Simulation summary

Crystal	Symmetry	System	Method	Remark	Result	experimental value
Zr3Al3C5	P6_3/mmc	under biaxial strain of -1% in the (0001) plane	r2SCAN	-	lattice constant a 3.315 Å; lattice constant c 27.77 Å; density 5.211 g/cm³; mean distance to the nearest neighbour 2.133 Å; shortest distance from Zr to its first shell of neighbours 2.292 Å; longest distance from Zr to its first shell of neighbours 2.480 Å	unstrained Zr3Al3C5 (P63/mmc): a = 3.347, c = 27.642 Å (powder, X-ray diffraction), density 5.02 g/cm³ (ceramic)
PbReSe4	P3m1	1.5 GPa	LDA	-	net magnetic moment 0.07 μB per atom	-
BaPbHf2O6	Pmm2	-	r2SCAN	-	mean electron effective mass 0.89 electron masses	-
Sn3Si3N8	Pm	(010) plane strained biaxially by +2.4%, remaining dimensions unchanged	PET-OMat-S (machine-learned potential)	-	energy relative to the unstrained cell 17.11 meV/atom; mean in-plane stress, positive in tension 8.137 GPa	-
SnTe	-	sheet	PBEsol	-	electron affinity 3.39 eV	-
MnCo	P-6m2	-	AM05	-	density of states within about 0.2 eV of the Fermi level 1.301 states/eV per atom; mean Fermi velocity 3.145 10⁵ m/s	-
GaN	P6_3/mmc	-	PBE0@PBE	-	calculated band gap 3.39 eV	GaN (hexagonal (C6v)): band gap 3.5 eV (single crystal, direct)
rhodochrosite (MnCO3)	R-3c	-	PBE	-	lattice constant a 4.806 Å; lattice constant c 15.76 Å; density 3.633 g/cm³; mean distance to the nearest neighbour 1.481 Å; shortest distance from C to its first shell of neighbours 1.300 Å; longest distance from C to its first shell of neighbours 1.300 Å	a = 4.777, c = 15.664 Å (calcite type (rhodochrosite), 299 K, X-ray diffraction), density 3.6 g/cm³ (rhodochrosite, mean specific gravity of gem material)
Ga4Al4N7As	Pm	-	PBE	-	shortest distance from N to its first shell of neighbours 1.865 Å; longest distance from N to its first shell of neighbours 2.030 Å	-
cubic CaTiO3	Pm-3m	-	r2SCAN	doubtful	hole mass (harmonic mean over directions) 1.163 m_e	-
MnPSe3	R-3	-	rev-vdW-DF2	-	calculated smallest direct gap 0.896 eV	band gap 2.29 eV (295 K, optical transmission)
FeCoNi	P3m1	+1% uniaxial strain along [0001]	MEAM (force field)	-	energy relative to the unstrained cell 0.893 meV/atom; uniaxial stress, positive in tension 2.539 GPa	-
LiBSe2	P3m1	-	PBE	-	lowest optical phonon at the zone centre (negative if imaginary) 61.75 cm⁻¹	-
HfSi2Ge3	Cm	-	PET-OMAD-S (machine-learned potential)	-	lowest optical phonon at the zone centre (negative if imaginary) 37.05 cm⁻¹	-
Cd2HgZnTe4	P3m1	-	SevenNet-0 (machine-learned potential)	without LO-TO splitting	highest zone-center phonon frequency 156 cm⁻¹	-
HfZr3O8	P1	-	r2SCAN	-	mean electron effective mass 1.53 electron masses	-
γ-CuCl	-	uniaxially strained by +4.5% along [110], zero transverse strain	PET-OMAD-S+D3(BJ) (machine-learned potential)	without LO-TO splitting	highest zone-center phonon frequency 175 cm⁻¹	unstrained CuCl (F-43m): highest zone-centre phonon 166 cm⁻¹ (4.2 K, inelastic neutron scattering)
Cs3Bi	Fm-3m	-	LDA	-	Poisson's ratio (Hill average) 0.301	-
Pb4S2SeTe	Pm	under biaxial strain of +1.5% in the (100) plane	r2SCAN+rVV10	-	calculated band gap 0.34 eV	-
GaAlPAs	R3m	-	HSE06@PBE	-	calculated band gap 2.01 eV	-
Mo6AgPt	Pm-3	-	PET-OMAD-S (machine-learned potential)	-	bulk modulus 254 GPa	-
Cu2YGaS4	I-4	at the lattice parameters of Cu2InGaS4	r2SCAN+rVV10	-	calculated smallest direct gap 1.703 eV	-
ScSbO4	I4_1/amd	-	MACE-MPA-0 (machine-learned potential)	-	elastic constant C44 44.50 GPa; Poisson's ratio (Hill average) 0.349; longitudinal speed of sound in a polycrystal 6.766 km/s; transverse speed of sound in a polycrystal 3.261 km/s; elastic Debye temperature 459.4 K	-
CoNiPI	P3m1	-	r2SCAN	doubtful: it includes the strain energy of another functional's geometry	formation energy 0.09 eV per atom	-
Mg2SnSiN4	I-4	under biaxial strain of -1% in the (001) plane	PBEsol	-	volume 12.1 Å³ per atom	-
cubic HfO2	-	4 GPa	HSE06	-	calculated smallest direct gap 5.470 eV	HfO2 (phase not stated) at ambient pressure: smallest direct gap 5.9 eV
NiCoC2O6	R-3	-	PBE	-	net magnetic moment 0.50 μB per atom	-
WMoRu6	P-6m2	-	r2SCAN+SOC	-	calculated band gap 0.00 eV	-
MnB2	P6/mmm	+6.75% [11-20]/[0001] shear strain	LDA	not the ground state	net magnetic moment 0.59 μB per atom	unstrained MnB2 (P6/mmm): saturation moment per atom 0.19 μB (per Mn atom, corrected for Mn3B4 impurity)
Bi2S3	-	2D sheet	PBE+D3	-	calculated smallest direct gap 1.492 eV	-
Cu2InGaO4	P-3m1	-	AM05	-	mean electron effective mass 0.46 electron masses	-
PbHfSb2S2	P4mm	-	PBE	-	formation energy -0.49 eV per atom	-